Crystal & Symmetry & Functional & Result & experiment \\
\hline
Ag$_4$Sc$_3$Ge$_2$ & No. 189 & r2SCAN & Sc 3d orbital occupancy per atom 1.8; barycentre of the filled part of the Sc 3d band referenced to the Fermi energy -1.81 eV; Ag 4d orbital occupancy per atom 9.8; barycentre of the filled part of the Ag 4d band referenced to the Fermi energy -5.14 eV; Ge 4s orbital occupancy per atom 1.5; barycentre of the filled part of the Ge 4s band referenced to the Fermi energy -8.81 eV & - \\
Ga$_2$Ir$_3$V & No. 123 & r2SCAN & V$_{zz}$(V) 0.86 ×10²¹ V/m²; EFG asymmetry parameter η at the V site 0.11; magnitude of the V quadrupole coupling constant 1.08 MHz; highest zero-field quadrupole resonance frequency of the V nuclei 0.230 MHz; V$_{zz}$(Ga) -2.24 ×10²¹ V/m²; EFG asymmetry parameter η at the Ga site 0.04 & - \\
AgCoSc$_2$ & No. 123 & r2SCAN & N_3d(E$_F$) of Sc in states/(eV·Sc atom) 0.59; N_3d(E$_F$) of Co in states/(eV·Co atom) 0.20; N_4d(E$_F$) of Ag in states/(eV·Ag atom) 0.060 & - \\
Pt$_6$Sc$_5$Ca & No. 65 & r2SCAN & ⟨V$_{Bader}$⟩(Ca) 11.8 Å^3; ⟨V$_{Bader}$⟩(Sc) 10.2 Å^3; ⟨V$_{Bader}$⟩(Pt) 25.9 Å^3 & - \\
LaCa$_2$SbO$_6$ & No. 148 & r²SCAN with spin–orbit coupling & spin splitting of the valence band 0.00 meV; spin-splitting coefficient α$_{VB}$ 0.00 eV Å; conduction-band spin splitting 0.00 meV; conduction-band spin-splitting coefficient α 0.00 eV Å & - \\
CsNa2CuO2 & Pnnm & r2SCAN & ⟨V$_{Bader}$⟩(Cs) 34.6 Å^3; ⟨V$_{Bader}$⟩(Na) 9.3 Å^3; ⟨V$_{Bader}$⟩(Cu) 21.9 Å^3; ⟨V$_{Bader}$⟩(O) 19.0 Å^3 & - \\
Al$_3$Au$_7$ & No. 186 & r2SCAN & 450 nm reflectance 65 %; 550 nm reflectance 64 %; 633 nm reflectance 66 %; 650 nm reflectance 67 % & - \\
PdRuP & No. 216 & r2SCAN & mean atomic volume 14.3 Å³ per atom & - \\
Tl2Zn(SeO4)2·6H2O & P21/c & r2SCAN & B/G 3.05; P-wave velocity V$_P$ 3.09 km/s; v$_t$ 1.48 km/s; Debye sound velocity v$_D$ 1.66 km/s; Debye temperature T$_D$ 219 K; κ$_{ph}$,min 0.66 W/mK & - \\
Cu$_2$SrSb$_2$ & No. 12 & r2SCAN & average net Bader charge per Sr atom 1.43 e; average net Bader charge per Cu atom -0.12 e; average net Bader charge per Sb atom -0.59 e & - \\
barium zirconium sulfide (BaZrS$_3$) & No. 9 & r²SCAN+rVV10 & average net Bader charge per Ba atom 1.56 e; average net Bader charge per Zr atom 2.14 e; average net Bader charge per S atom -1.23 e & - \\
GaVF6 & R-3 & r²SCAN+U & mean atomic spin moment of vanadium including its induced spin density 2 μB & - \\
ordered Y$_2$Se$_{0.25}$S$_{0.75}$ & No. 166 & r²SCAN+rVV10 & B$_0$ 64 GPa & - \\
Pu$_3$PaTl$_3$S$_8$ & No. 166 & r²SCAN+rVV10 & mean atomic volume 28.6 Å³ per atom & - \\
C6H6LiNO4 & P21/c & r²SCAN+rVV10 & ⟨V$_{Bader}$⟩(Li) 3.0 Å^3; ⟨V$_{Bader}$⟩(C) 9.2 Å^3; ⟨V$_{Bader}$⟩(O) 17.8 Å^3; ⟨V$_{Bader}$⟩(N) 9.6 Å^3; ⟨V$_{Bader}$⟩(H) 4.5 Å^3 & - \\
Tl$_3$Ca & No. 221 & r2SCAN & mean atomic volume 28.1 Å³ per atom & volume = 27.54 Å³/atom (diffraction) \\
Pt$_4$Pd$_4$Mo & No. 139 & r2SCAN & ⟨V$_{Bader}$⟩(Mo) 12.4 Å^3; ⟨V$_{Bader}$⟩(Pd) 14.1 Å^3; ⟨V$_{Bader}$⟩(Pt) 16.5 Å^3 & - \\
Ca3Ti2O7 & Pbcn & r2SCAN & average net Bader charge per Ca atom 1.59 e; average net Bader charge per Ti atom 2.32 e; average net Bader charge per O atom -1.35 e & - \\
Tl$_3$SeI & No. 194 & r²SCAN+rVV10 & effective mass of electrons 0.23 m₀ & - \\
RuIrZnGe & F-43m & r2SCAN & real part ε$_1$ of the complex permittivity for 633 nm light 6.9; imaginary permittivity ε″ at 633 nm 13 & - \\
BaMnSe$_2$O$_8$ & No. 148 & r²SCAN+U shifted to the HSE06 gap & refractive index in the long-wavelength limit 1.79; high-frequency relative permittivity 3.19; refractive index n (λ = 589 nm) 1.81; long-wavelength Δn 0.040; 589 nm birefringence 0.043; Abbe value 45 & - \\
Ca2BiF & P4/nmm & HSE06 & calculated minimum direct band gap 1.70 eV; calculated SOC-corrected band gap 0.93 eV; calculated smallest same-k valence-to-conduction gap with SOC 1.11 eV & - \\
SrPbGa4O8 & Imm2 & r²SCAN shifted to the HSE06 gap & refractive index in the long-wavelength limit 1.89; high-frequency relative permittivity 3.56; refractive index n (λ = 589 nm) 1.93; long-wavelength Δn 0.025; 589 nm birefringence 0.035; Abbe value 27 & - \\
C$_2$H$_6$AlBr$_3$Te & No. 57 & r²SCAN+rVV10 shifted to the HSE06 gap & direct absorption onset at α = 1 μm⁻¹ 4.80 eV; calculated absorption onset energy minus bandgap 0.19 eV; direct absorption onset at α = 10 μm⁻¹ 5.54 eV; α$_{dir}$(589 nm) 0.00 per μm; η$_{max}$ of an ideal 0.5 μm thick solar cell (direct transitions only) 0.0 % & - \\
Ti3PtAl2C & Fd-3m & r2SCAN & average net Bader charge per Ti atom 1.40 e; average net Bader charge per Pt atom -4.12 e; average net Bader charge per Al atom 1.06 e; average net Bader charge per C atom -2.18 e & - \\
Y$_2$Si & No. 189 & r2SCAN & imaginary part of the interband dielectric function at 0.5 eV 17; imaginary part of the interband dielectric function at 0.75 eV 13; imaginary part of the interband dielectric function at 1 eV 11; imaginary part of the interband dielectric function at 1.25 eV 11; imaginary part of the interband dielectric function at 1.5 eV 15; imaginary part of the interband dielectric function at 2 eV 18 & - \\
Al$_3$Ga$_8$Y$_3$ & No. 71 & r2SCAN & Y 4d orbital occupancy per atom 2.2; barycentre of the filled part of the Y 4d band referenced to the Fermi energy -2.76 eV; Ga 4s orbital occupancy per atom 1.0; barycentre of the filled part of the Ga 4s band referenced to the Fermi energy -7.22 eV; Ga 4p orbital occupancy per atom 2.2; barycentre of the filled part of the Ga 4p band referenced to the Fermi energy -4.02 eV & - \\
RhZrHf & No. 107 & r2SCAN & Hf 5d orbital occupancy per atom 2.9; barycentre of the filled part of the Hf 5d band referenced to the Fermi energy -2.01 eV; Zr 4d orbital occupancy per atom 3.0; barycentre of the filled part of the Zr 4d band referenced to the Fermi energy -1.83 eV; Rh 4d orbital occupancy per atom 8.3; barycentre of the filled part of the Rh 4d band referenced to the Fermi energy -3.10 eV & - \\
zirconium triselenide (ZrSe$_3$) & No. 11 & r²SCAN+rVV10 & hole density-of-states effective mass 1.6 m₀; N$_v$ at 300 K 5.1e+19 cm^-3; E(VB) − E(VB−1) 0.02 eV & - \\
C9H9N3O5 & P-1 & r²SCAN with spin–orbit coupling & spin splitting of the valence band 0.00 meV; spin-splitting coefficient α$_{VB}$ 0.00 eV Å; conduction-band spin splitting 0.00 meV; conduction-band spin-splitting coefficient α 0.00 eV Å & - \\
Ni3RhSi2 & Pmc21 & r2SCAN & average net Bader charge per Ni atom -0.27 e; average net Bader charge per Rh atom -0.55 e; average net Bader charge per Si atom 0.67 e & - \\
Ti$_{2}$I$_{3}$Br & Pmn2$_{1}$ & r²SCAN+U+rVV10 & effective mass of electrons 4.50 m₀ & - \\